{"compound": "SbTeI", "space_group": "C2/m", "system": "on the r2SCAN+rVV10 structure", "method": "r²SCAN0", "theoretical band gap Eg [eV]": 1.91, "observed": "SbTeI (phase not stated): optical gap = 1.28 eV (in the basal plane, light polarised E perpendicular to c)"}
{"compound": "β-RuP4", "space_group": "P-1", "method": "r2SCAN", "theoretical band gap Eg [eV]": 1.32, "observed": "band gap = 0.64 eV (h, triclinic, powder, 400 to 550 K, thermal gap, twice the resistivity activation energy, resistivity vs temperature)"}
{"compound": "Ag2PdO2", "space_group": "#71", "method": "r²SCAN0", "theoretical band gap Eg [eV]": 1.97}
{"compound": "CaWO4", "space_group": "I41/a", "method": "r2SCAN", "theoretical band gap Eg [eV]": 4.60}
{"compound": "ilmenite-type MnTiO3", "method": "r²SCANh", "theoretical band gap Eg [eV]": 3.09}
{"compound": "Rh2O3", "space_group": "#167", "method": "r²SCANh", "theoretical band gap Eg [eV]": 2.01, "observed": "band gap = 1.4 eV (I)"}
{"compound": "K2CuNbS4", "space_group": "Fddd", "method": "r²SCAN0", "theoretical band gap Eg [eV]": 3.97}
{"compound": "BaCuTeF", "space_group": "#129", "method": "r²SCANh", "theoretical band gap Eg [eV]": 1.88, "observed": "band gap = 2.3 eV"}
{"compound": "trigonal Mg3Sb2", "system": "r2SCAN+rVV10 optimized structure", "method": "PBEsol-1/2", "theoretical band gap Eg [eV]": 1.34, "observed": "band gap = 0.82 eV (hexagonal)"}
{"compound": "SnP2S6", "space_group": "#146", "system": "r2SCAN+rVV10 optimized structure", "method": "G0W0@r²SCAN", "theoretical band gap Eg [eV]": 2.46, "observed": "band gap = 2.3 eV (layered rhombohedral R3, single crystal, UV-Vis-NIR transmission)"}
{"compound": "CsCuS6", "space_group": "#2", "system": "r2SCAN+rVV10 optimized structure", "method": "HISS", "theoretical band gap Eg [eV]": 2.28, "observed": "band gap = 2.2 eV"}
{"compound": "LiNbO3-type LiTaO3", "system": "based on the r2SCAN crystal structure", "method": "QSGW", "theoretical band gap Eg [eV]": 7.09, "observed": "band gap = 4.8 eV (powder, UV-vis diffuse reflectance)"}
{"compound": "cubic La2O3", "space_group": "#206", "method": "revTPSS", "theoretical band gap Eg [eV]": 3.62, "observed": "La2O3 (C-form, Ia-3): optical gap = 5.6 eV (film, onset of strong absorption, UV absorption edge)"}
{"compound": "calciotantite (CaTa4O11)", "method": "HSE06+D3", "theoretical band gap Eg [eV]": 5.23, "observed": "band gap = 4.5 eV (optical transmission)"}
{"compound": "Cs2MgSn3Se8", "space_group": "#19", "method": "rVV10", "theoretical band gap Eg [eV]": 0.88, "observed": "band gap = 1.92 eV (orthorhombic)"}
{"compound": "Yb2CdS4 thiospinel", "method": "HSEsol", "theoretical band gap Eg [eV]": 1.98, "observed": "band gap = 2.5 eV (spinel)"}